Calculated properties

crystal, space group, system, functional, remark, net moment [μB/atom], lab value
murdochite-type Mg6MnO8, -, -1% [001] uniaxial strain, PBEsol+SOC, -, 0.20, -
WNi7, "Fm-3m, cubic", -, optB88-vdW, -, 0.00, -
TaVZr2Se8, "P-1, triclinic", -, HISS, -, 0.17, -
Ru3CoCu6Al2, "Cm, monoclinic", +3% [010] uniaxial strain, r²SCAN, -, 0.23, -
VAu2, "Immm, orthorhombic", -, WC, not the ground state, 0.55, -
ReCo2Si, "Fm-3m, cubic", at the lattice parameters of MnCo2Si, GGA-PBEsol, doubtful, 0.23, -
Mn3Fe3PtPd, P4mm, on the lattice of Mn3Fe3PtNi, r²SCAN, -, 2.61, -
nickel(II) titanate, "Pnma, orthorhombic", -, AK13, -, 0.40, "NiTiO3 (R-3): saturation moment per atom = 0.446 μB (in a saturating field, 1.5 K, pulsed-field magnetisation)"
MnAc2O4, "I4/mmm, tetragonal", -, r²SCAN+SOC, -, 0.66, -
La2Ni4CoSi3, P-4m2, -, MS1, -, 0.21, -
TiMoReS6, "P3m1, trigonal", at the lattice parameters of TiMoReSe6, LAK, doubtful, 0.07, -
CoPd7, "Fm-3m, cubic", -, r²SCAN, -, 0.57, -
VCdI4, "C2/m, monoclinic", -, r²SCAN+D3(BJ), -, 0.50, -
TaVTi2Se8, "P-1, triclinic", at the lattice parameters of TaVSn2Se8, rVV10, -, 0.18, -
CoNi4, "I4/m, tetragonal", +1.5% [110]/[001] shear strain, r²SCAN, -, 0.95, -
Ni3Cu2Co2, "C2/m, monoclinic", -, GGA-PBEsol, -, 0.67, -